crystal  space group  system  measured  theory  remark  calculated energy gap [eV]
HgSSnTe  #160  -  -  HSE06  doubtful: the step to a band edge, which was taken from another method's bands, may not hold here  0.68
S2Zr  #14  -  S2Zr (P-3m1): band gap = 1.68 eV (n-type)  GFN1-xTB (tight binding)  -  0.76
β-InSe  -  under biaxial strain of -4.5% in the (0001) plane  unstrained InSe (P63/mmc): band gap = 1.28 eV  GW (G0W0@PBE)  -  1.79
BaSe2Zn  #156  P = 1 GPa  -  PBEsol+D3  -  0.74
ordered Mg0.5Zn0.5O  #65  under biaxial strain of -0.8% in the (001) plane  Mg0.5Zn0.5O (alloy, P63mc): band gap = 4.5 eV (film)  HSE06@PBE  -  3.65
ordered PbHf0.5Ti0.5O3  #225  under biaxial strain of -2.25% in the (001) plane  -  HSE06  doubtful: the step to a band edge, which was taken from another method's bands, may not hold here  3.84
AcH2  #225  -  -  PBEsol  -  0.00
HfO6Pb2Sn  #25  under biaxial strain of +1% in the (010) plane  -  PBEsol  -  2.58